{"compound": "MgClF", "space_group": "P213", "method": "hybrid DFT (HSE06)", "calculated minimum direct energy gap [eV]": 7.17}
{"compound": "gamma-LiBO2", "method": "DFT (r2SCAN)", "calculated minimum direct energy gap [eV]": 8.27, "expt.": "LiBO2 (P21/c): optical gap = 7.56 eV (vacuum-UV transmission cutoff)"}
{"compound": "TlBa2PaO6", "space_group": "R-3", "method": "DFT (r2SCAN)", "ΔHf [eV atom⁻¹]": -2.87}
{"compound": "Li3CuI4", "space_group": "P-43m", "method": "DFT (r2SCAN)", "mean atomic volume [Å³/atom]": 31.3}